Experiment gives NaBiO2 (C2/c) a volume of 15.60 Å³/atom (diffraction).
Q: What does SevenNet-l3i5 (machine-learned potential) give for NaBiO2 [R-3m]?
A: The volume is 15.5 Å3/atom.

Q: What does DFT-LDA give for Li3PbGaTe4 [P-43m]?
A: The calculated min. direct gap is 0.667 eV.

Task: estimate the MACE-MPA-0 (machine-learned potential) result for ordered WGe0.8Si1.2 [Cm].
Answer: B_0 249 GPa

Task: estimate the PW91 result for WSe3 [P4/ncc].
Answer: calculated E_gap 0.64 eV